First-principles data

According to MS0, Cr<sub>2</sub>Rh<sub>3</sub> (I4/mmm) has an average volume per atom of 12.7 Å^3/atom. According to hybrid DFT (HSE06), Ba2ScBiO6 (R-3) has an average volume per atom of 14.6 Å^3/atom. According to hybrid DFT (HSE06), LiBSe<sub>2</sub> (I-42d) (uniaxial strain ε = -1% along [001]) has an average volume per atom of 17.5 Å^3/atom. According to DFT-PBEsol, PbGe<sub>14</sub>Si (P3m1) (at a pressure of 2 GPa) has an average volume per atom of 23.0 Å^3/atom. At the DFT (r2SCAN) level, IrSi (Pm-3m) shows an average volume per atom of 13.3 Å^3/atom. Measurements on IrSi (Pnma) find a volume of 13.99 Å³/atom (diffraction). At the PET-MAD-S 1.6 (machine-learned potential) level, Cs2ZrClBr5 (I4mm) shows an average volume per atom of 35.8 Å^3/atom. According to DFT-PBEsol, Ba<sub>3</sub>PbO<sub>4</sub> (Amm2) has an average volume per atom of 20.0 Å^3/atom. At the DFT (r2SCAN) level, Ru<sub>2</sub>NiAl (P4/mmm) shows an average volume per atom of 12.7 Å^3/atom. According to HSE06+D3, C<sub>5</sub>FeO<sub>5</sub> (C2/c) (+2% (001) biaxial strain) has an average volume per atom of 16.2 Å^3/atom. In experiments on unstrained C5FeO5 (C2/c), the volume is 16.01 Å³/atom (diffraction). According to DFT (r2SCAN), ordered Hf<sub>0.5</sub>Ti<sub>0.5</sub>O<sub>2</sub> (P-4m2) has an average volume per atom of 10.4 Å^3/atom. At the DFT-PBEsol level, hexagonal diamond Si (P6<sub>3</sub>/mmc) shows an average volume per atom of 20.1 Å^3/atom. In the lab, Si (Fd-3m) shows a volume of 20.02 Å³/atom (diffraction). At the MACE-MPA-0 (machine-learned potential) level, KLaSn<sub>2</sub>O<sub>6</sub> (I-42m) shows an average volume per atom of 13.6 Å^3/atom. According to PET-MAD-S 1.6 (machine-learned potential), ordered Zn<sub>2</sub>S<sub>0.5</sub>Se<sub>0.5</sub>Po (I-42m) (uniaxial strain ε = +1% along [110]) has an average volume per atom of 26.1 Å^3/atom. At the DFT (r2SCAN) level, Sr<sub>2</sub>ZrRuO<sub>6</sub> (I4/m) shows an average volume per atom of 13.0 Å^3/atom. At the hybrid DFT (HSE06) level, SnPtO<sub>4</sub> (Cmmm) (+1.5% (100) biaxial strain) shows an average volume per atom of 11.7 Å^3/atom. At the DFT-PBEsol level, K<sub>2</sub>LiMnH<sub>6</sub> (P-3m1) shows an average volume per atom of 13.2 Å^3/atom.